- triclinic Tl4Nb2S11 [P-1, No. 2]: revTPSS volume per atom 26.3 Å³/atom [measured: volume 25.44 Å³/atom (diffraction)]
- monoclinic LaVO4: B3LYP (remark: without LO-TO splitting) highest optical phonon frequency at Γ 900 cm^-1 [measured: highest zone-centre phonon 881 cm⁻¹ (monazite, infrared)]